Simulation summary

tetragonal Na₂TlVO₄ (sodium thallium vanadium oxide) (I4̄2m), (101) face
functional: r²SCAN
surface energy: 0.33 J/m²

orthorhombic MoCoB (molybdenum cobalt boride) (Pnma)
functional: r²SCAN
ρ: 9.12 g/cc
E_compound − E_competing phases: 4 meV/atom
atomisation energy per atom: 5.87 eV/atom
electronic density of states at the Fermi level N(EF): 0.26 per eV per atom

monoclinic MgZnGaBr₇ (magnesium zinc gallium bromide) (Cc), (021) face
functional: r²SCAN
remark: perhaps lowered by a distortion
surface energy: 0.17 J/m²

hexagonal ZnTa₂O₄ (zinc tantalum oxide) (P6₃/mmc)
functional: r²SCAN
magnetic moment: 0.00 Bohr magnetons per atom

rhombohedral Sc₄Zr₃O₁₂ (scandium zirconate) (R3̄)
functional: HSE
calculated band gap: 5.51 eV

rhombohedral NaLiBi₂Se₄ (sodium lithium bismuth selenide) (R3̄m)
functional: r2SCAN+rVV10
compression modulus: 42 GPa

orthorhombic Ca₂CuH₅ (calcium copper hydride) (Ama2)
functional: HSE
calculated minimum direct band gap: 3.71 eV

orthorhombic Ti₃B₄Bi₂ (Immm)
functional: r2SCAN+rVV10
ρ: 7.79 g/cc
E_compound − E_competing phases: 148 meV/atom
atomisation energy per atom: 5.68 eV/atom
electronic density of states at the Fermi level N(EF): 0.37 per eV per atom

tetragonal CrNb₄S₄ (chromium niobium sulfide) (I4/m)
functional: r²SCAN
largest atomic magnetic moment: 1.73 μ_B
μ0M: 0.00 T
absolute spin polarisation at the Fermi level: 0.00 %
energy gain of the FM state over the most stable alternative spin configuration: -13 meV per magnetic atom

monoclinic RbCr₃O₅ (rubidium chromium oxide) (P2₁/m)
functional: r²SCAN
heat of formation: -2.30 eV/atom

TaPd2Pt (I4/mmm)
functional: r²SCAN
average volume per atom: 15.3 Å^3/atom

monoclinic Y-Ga-Sn compound Y₂GaSn (P2₁/m)
functional: GGA-PBEsol
shear elastic modulus: 47 GPa
Young modulus: 116 GPa

tetragonal Gd₅IrTe₄ (gadolinium iridium telluride) (I4/m)
functional: r2SCAN+rVV10
heat of formation: -1.47 eV/atom

trigonal BaZr₂Si₈N₁₄ (P3m1)
functional: r²SCAN
shear elastic modulus: 126 GPa
Young modulus: 316 GPa

HgSnAs2 (P-4m2)
functional: r2SCAN+rVV10
heat of formation: -0.01 eV/atom

Ag2BiBrF4 (C2/m)
functional: HSE
average volume per atom: 17.2 Å^3/atom

rhombohedral Ba₄TcO₆ (barium technetium oxide) (R3̄c)
functional: r²SCAN
compression modulus: 85 GPa

monoclinic AgGaP₂S₆ (P2₁)
functional: r2SCAN+rVV10
ρ: 3.49 g/cc
E_compound − E_competing phases: 19 meV/atom
atomisation energy per atom: 3.57 eV/atom

trigonal Li-Pt-Ag-Sn compound Li₃PtAg₅Sn₃ (P3m1)
functional: r²SCAN
heat of formation: -0.27 eV/atom

trigonal Ni₂VRe₂AsO₁₄ (P3̄1c)
functional: r2SCAN+U+rVV10
calculated fundamental gap including spin–orbit effects: 1.42 eV

ThPaO4 (Fd-3m)
functional: r²SCAN
magnetic moment: 0.17 Bohr magnetons per atom

Cu3Ga3Te4Se2 (C2)
functional: r2SCAN+rVV10
shear elastic modulus: 29 GPa
Young modulus: 75 GPa

β-cadmium uranate
functional: r2SCANh
calculated band gap: 3.26 eV

tetragonal CsNi₁₂CuZn₉Sb₂ (P4/mmm)
functional: r²SCAN
heat of formation: -0.23 eV/atom

KYZrO4 (Pmc21)
functional: r²SCAN
average volume per atom: 14.3 Å^3/atom

InTe (P63/mmc)
functional: HSE
calculated band gap: 1.01 eV
experiment: InTe (P63/mmc): band gap 2.1 eV (film, 1 layer, scanning tunnelling spectroscopy)

hexagonal KCuTe (potassium copper telluride) (P6₃/mmc)
functional: r²SCAN
average volume per atom: 28.6 Å^3/atom
experiment: volume 28.57 Å³/atom (diffraction)

rhombohedral AlGeTe (R3̄m)
functional: r2SCAN+rVV10
shear elastic modulus: 20 GPa
Young modulus: 49 GPa

hexagonal Er₅OsGe₃ (erbium osmium germanide) (P6₃/mcm)
functional: r²SCAN
remark: 4f moments left out
magnetic moment: 0.00 Bohr magnetons per atom

orthorhombic CsSnAsTe (Pmn2₁)
functional: r2SCAN+rVV10
heat of formation: -0.53 eV/atom

monoclinic CsSiF₅ (C2)
functional: r2SCAN+rVV10
shear elastic modulus: 3 GPa
Young modulus: 8 GPa

tetragonal barium tungstate
functional: r²SCAN
self-trapping energy of the hole polaron: 0.60 eV
self-trapped hole level depth: 2.39 eV